DFT results

## palladium diantimonide (space group Pnnm)
optB88-vdW results
volume: 24.6 Å³/atom
measured: PdSb2 (Pa-3): volume = 22.51 Å³/atom (diffraction)

## In3GaAlN5 (space group R3m)
LDA results
remark: doubtful: it includes the strain energy of another functional's geometry
formation energy: -0.68 eV/atom

## Hf₅Ta₂ (space group I4/mmm)
PBEsol results
lowest optical phonon at the zone centre (negative if imaginary): 49.73 cm⁻¹

## C₄HfSi₂Ta (space group P3m1)
MACE-MPA-0 (machine-learned potential) results
volume: 12.8 Å³/atom

## CrF₆Y (space group R-3), -4.5% biaxial strain in the (0001) plane, other dimensions held
HLE17 results
calculated band gap: 3.13 eV

## Mo₃N₅Nb₂ (space group P-6m2)
PBEsol results
density: 8.850 g/cm³
mean distance to the nearest neighbour: 2.178 Å
lattice constant a: 2.885 Å
lattice constant c: 14.15 Å
mean distance from the Nb site to its 6 nearest neighbours: 2.201 Å

## CoGaNi₂ (space group P4/mmm)
PBEsol+DMFT results
largest lasting moment of a d shell in the paramagnet: 1.176 μB
largest instantaneous moment of a d shell: 1.670 μB
mass enhancement of the quasiparticles: 3.098

## Ag₃Cl₆Cu₂Na (space group C2)
PET-OMat-S (machine-learned potential) results
bulk modulus: 32 GPa

## Ag₂CdS₄Si (space group Pmn2₁), +1.6% biaxial strain in the (010) plane
PBEsol results
volume: 21.8 Å³/atom

## CuHfPdSn₂ (space group I-4m2)
vdW-DF-cx results
remark: without LO-TO splitting
highest zone-center phonon: 233 cm-1

## α-Cs3Sb2Cl9 (space group P-3m1)
MACE-MPA-0+D3(BJ) (machine-learned potential) results
volume: 33.5 Å³/atom
measured: Cs3Sb2Cl9 (P321): volume = 33.68 Å³/atom (diffraction)

## CdPb₂S₃ (space group Immm)
MACE-MPA-0 (machine-learned potential) results
volume: 25.0 Å³/atom

## Pt5Ag (space group Cmmm), on the lattice of Pt5Cu
HISS+SOC results
density of states within about 0.2 eV of the Fermi level: 0.601 states/eV per atom

## C₃HfZr₂ (space group P3m1)
rev-vdW-DF2 results
calculated band gap: 0.39 eV

## YPd4Ag (space group F-43m)
HSE06 results
density of states within about 0.2 eV of the Fermi level: 0.606 states/eV per atom

## FeCo3Ni2 (space group P2/m)
optB86b-vdW results
remark: doubtful: it includes the strain energy of another functional's geometry
formation energy: 0.01 eV/atom

## Mg₂V₂Zr (space group I4/mmm)
PET-OMAD-S (machine-learned potential) results
remark: not the ground state
elastic constant C11: 161.4 GPa
elastic constant C12: 26.58 GPa
elastic constant C13: 49.56 GPa
elastic constant C33: 134.7 GPa
elastic constant C44: 34.58 GPa

## Ir₂NiTa (space group P4/mmm)
PBEsol results
remark: without LO-TO splitting
highest zone-center phonon: 218 cm-1

## Ag₂Ga₂LaSr (space group P-3m1), -1.2% uniaxial strain along [11-20]
r2SCAN results
remark: doubtful: the k-mesh, or the interpolation on it, may be too coarse; without LO-TO splitting
highest zone-center phonon: 165 cm-1

## InSiTe₃ (space group P-31m), +0.8% biaxial strain in the (0001) plane
r²SCAN+D3(BJ) results
energy relative to the unstrained cell: 1.294 meV/atom
mean in-plane stress, positive in tension: 0.804 GPa

## As₂BeMgP₂Pb₂ (space group P1)
r2SCAN results
formation energy: -0.16 eV/atom

## AuLa₂Pt (space group R-3m)
HSE06 results
bulk modulus: 63 GPa

## La₃RuZn₂ (space group P4/mmm)
r2SCAN results
formation energy: -0.25 eV/atom

## carborundum (space group P3m1), +3% biaxial strain in the (11-20) plane
GFN1-xTB (tight binding) results
lowest optical phonon at the zone centre (negative if imaginary): 145.0 cm⁻¹